{"compound": "BaSr3Bi2O", "space_group": "I4mm", "method": "DFT (r2SCAN)", "shear modulus [GPa]": 24, "Young's modulus [GPa]": 60}
{"compound": "Ni5Ge3", "space_group": "C2/c", "system": "(21-1) surface, no spin", "method": "DFT (r2SCAN)", "surface energy [J/m2]": 1.64}
{"compound": "Zn16SbSe15", "space_group": "Cm", "method": "DFT (PBEsol)", "density [g/cm³]": 5.39, "energy above competing phases [meV/atom]": 42, "states at Fermi level [per eV per atom]": 0.29}
{"compound": "MgGaAlO4", "space_group": "P4122", "method": "DFT (r2SCAN)", "bulk modulus [GPa]": 206}
{"compound": "NeY4Hf4N7", "space_group": "R3m", "system": "no spin", "method": "DFT (r2SCAN)", "formation energy [eV/atom]": -1.40}
{"compound": "BeO", "space_group": "P42/mnm", "measured": "BeO (P63mc): shear modulus = 165 GPa (293 K, polycrystal average from single-crystal data), Young's modulus = 400 GPa (ceramic, hot pressed)", "method": "DFT (r2SCAN)", "shear modulus [GPa]": 140, "Young's modulus [GPa]": 344}
{"compound": "Ba2TiSi2O8", "space_group": "P4bm", "method": "hybrid DFT (HSE06)", "complexity factor of the electrons in HSE06": 2.3, "electron mass in HSE06, in the lightest direction [mₑ]": 2.64, "least vertical distance from the electrons' band to the next, near its edge, in HSE06 [eV]": 0.07, "assured complexity factor of the electrons in HSE06": 1.6, "assured density-of-states mass of the electrons in HSE06 [mₑ]": 4.32, "least vertical distance from the electrons' band to the next, near its edge, in HSE06, up to 5 eV [eV]": 0.07}
{"compound": "HeNb10Si6", "space_group": "P-62m", "system": "no spin", "method": "DFT (r2SCAN)", "formation energy [eV/atom]": -0.47}
{"compound": "Tl2ErCl5", "space_group": "Pnma", "method": "hybrid DFT (HSE06)", "remark": "4f levels left out", "calculated band gap [eV]": 4.44}
{"compound": "Mg2CdO3", "space_group": "P-3m1", "system": "start: r²SCAN", "method": "GW (G0W0 from r2SCAN)", "calculated band gap [eV]": 4.35}
{"compound": "Li4MgSb2", "space_group": "R3m", "method": "r2SCAN+rVV10", "calculated least direct gap [eV]": 1.89, "calculated band gap with spin-orbit coupling [eV]": 0.97}
{"compound": "Ba3W2O9", "space_group": "R-3c", "measured": "volume = 14.80 Å³/atom (diffraction)", "method": "r2SCAN+rVV10", "volume [Å³/atom]": 14.6}
{"compound": "tetragonal inverse spinel Mg2SnO4", "system": "(001)-oriented surface", "method": "DFT (r2SCAN)", "surface energy [J/m2]": 1.40}
{"compound": "Ba4Bi3MgO12", "space_group": "Im-3m", "method": "hybrid DFT (HSE06)", "formation energy [eV/atom]": -1.90}
{"compound": "Mo7SeBr16Cl8", "space_group": "Cm", "method": "r2SCAN+U+rVV10", "net magnetic moment [μB/atom]": 0.00}
{"compound": "chalcopyrite CuAlSe2", "method": "DFT (r2SCAN)", "formation energy [eV/atom]": -0.75}
{"compound": "Fe6CoAl", "space_group": "R-3m", "method": "DFT (r2SCAN)", "shear modulus [GPa]": 92, "Young's modulus [GPa]": 234}
{"compound": "Be2Ge2AsP3", "space_group": "C2", "system": "(20-1)-oriented surface", "method": "DFT (r2SCAN)", "surface energy [J/m2]": 1.13}
{"compound": "Sc3Ge7", "space_group": "Cmmm", "method": "DFT (PBEsol)", "shear modulus [GPa]": 51, "Young's modulus [GPa]": 128}
{"compound": "Zn3In2F8", "space_group": "C2/m", "method": "r2SCAN+rVV10", "formation energy [eV/atom]": -2.33}
{"compound": "GdCu3Al2", "space_group": "Cmmm", "method": "DFT (r2SCAN)", "net magnetic moment [μB/atom]": 0.00}
{"compound": "Y8N", "space_group": "P-3m1", "system": "no spin", "method": "DFT (r2SCAN)", "formation energy [eV/atom]": -0.33}
{"compound": "TaNi2Ru", "space_group": "Cmcm", "system": "(110)-oriented surface", "method": "DFT (r2SCAN)", "work function [eV]": 4.83}
{"compound": "Y2FeCrO6", "space_group": "P21/c", "method": "r2SCANh", "net magnetic moment [μB/atom]": 0.00}